Simulation summary

With rVV10, we obtain for HfPtS₂Se₂ (space group Cm, monoclinic) a volume of 22.6 Å³ per atom.
Calculations on Na3TaF8 (space group C2/c) (+2% biaxial strain in the (100) plane) with r2SCAN yield a volume of 12.4 Å³ per atom. Experiment gives unstrained Na3TaF8 (C2/c) a volume of 12.42 Å³/atom (diffraction).